Simulation summary

monoclinic FePTe (space group P2$_1$/c, No. 14)
functional: r2SCAN
K$_0$: 130 GPa

tetragonal PdSn$_4$ (space group P4/nbm, No. 125)
functional: r2SCAN
K$_0$: 62 GPa
experiment: PdSn4 (Ccce): bulk modulus 89 GPa (powder)

tetragonal V$_3$PdAg (space group I4mm, No. 107)
functional: r2SCAN
K$_0$: 138 GPa

rhombohedral Tl$_2$O$_3$ (space group R-3c, No. 167)
functional: r2SCAN
K$_0$: 130 GPa
experiment: Tl2O3 (cubic bixbyite-type, Ia-3): bulk modulus 156 GPa (300 K, high-pressure angle-dispersive powder XRD)

monoclinic BiInSe$_2$ (space group C2/m, No. 12)
functional: r2SCAN+rVV10
K$_0$: 40 GPa

monoclinic CoAl$_3$ (space group C2/m, No. 12)
functional: r2SCAN
K$_0$: 131 GPa

SrPd2F11 (space group I4/mcm)
functional: r2SCAN
K$_0$: 49 GPa

orthorhombic V$_4$CrRh (space group Cmmm, No. 65)
functional: r2SCAN
K$_0$: 166 GPa

Ti3Pt2Zn2 (space group Cmmm)
functional: r2SCAN
K$_0$: 164 GPa

NdCuIn (space group P-62m)
functional: r2SCAN
K$_0$: 75 GPa

orthorhombic ZnBeSe$_2$ (space group Pmc2$_1$, No. 26)
functional: r2SCAN
K$_0$: 72 GPa

LaRuCuGa2 (space group P4/nmm)
functional: r2SCAN
K$_0$: 93 GPa

SrAuZn2Sn (space group I4mm)
functional: r2SCAN
K$_0$: 64 GPa

cubic Sr$_3$Ni$_4$Ge$_4$ (space group I-43m, No. 217)
functional: r2SCAN
K$_0$: 84 GPa

tetragonal Ca$_2$ScPt$_7$P$_3$ (space group I-4m2, No. 119)
functional: r2SCAN
K$_0$: 162 GPa

tetragonal Cs$_2$SiH$_5$F (space group I4mm, No. 107)
functional: r2SCAN
K$_0$: 18 GPa

tetragonal Y$_2$Be$_2$SiO$_7$ (space group P-42$_1$m, No. 113)
functional: r2SCAN
K$_0$: 173 GPa

monoclinic MgRuO$_4$ (space group P2/c, No. 13)
functional: r2SCAN
K$_0$: 146 GPa

tetragonal Mo$_4$Cr$_3$ (space group I4/mmm, No. 139)
functional: r2SCAN
K$_0$: 181 GPa

cubic perovskite KNbO$_3$
functional: r2SCAN
K$_0$: 195 GPa
experiment: KNbO3 (Amm2): bulk modulus 142 GPa (high-pressure X-ray diffraction)

C40 VGe$_2$
functional: r2SCAN
K$_0$: 145 GPa

Ca3BiAs (space group Pmmn)
functional: r2SCAN+rVV10
K$_0$: 41 GPa

Ca3Ag5 (space group P-62m)
functional: r2SCAN
K$_0$: 49 GPa

Zr4InSnN2 (space group P-6m2)
functional: r2SCAN
K$_0$: 145 GPa

monoclinic CaMg$_2$Ga$_2$N$_4$ (space group Cm, No. 8)
functional: r2SCAN
K$_0$: 130 GPa

monoclinic BaSr$_2$Al$_2$P$_4$ (space group C2/m, No. 12)
functional: r2SCAN+rVV10
K$_0$: 39 GPa

monoclinic Ba$_2$Ag$_2$S$_3$ (space group C2/m, No. 12)
functional: r2SCAN+rVV10
K$_0$: 54 GPa

orthorhombic CsNb$_4$Br$_{11}$ (space group Pmma, No. 51)
functional: r2SCAN+rVV10
K$_0$: 29 GPa

melilite-type Sr$_2$ZnGe$_2$OS$_6$
functional: r2SCAN
K$_0$: 50 GPa

orthorhombic ScTe$_5$ (space group Cmcm, No. 63)
functional: r2SCAN+rVV10
K$_0$: 24 GPa

monoclinic AgPdP$_2$O$_7$ (space group C2, No. 5)
functional: r2SCAN
K$_0$: 115 GPa

orthorhombic Na$_5$InO$_4$ (space group Pmmn, No. 59)
functional: r2SCAN
K$_0$: 56 GPa